PaNiC2 (#129) | DFT-r2SCAN | density ρ 11.22 g/cm³ | atomization energy per atom 6.90 eV atom⁻¹ | DOS(E_F) 0.236 per eV per atom
CaZn2P2 (P-3m1) | DFT-PBE | average volume per atom 19.4 Å³ per atom; vs observed: volume 19.31 Å³/atom (diffraction)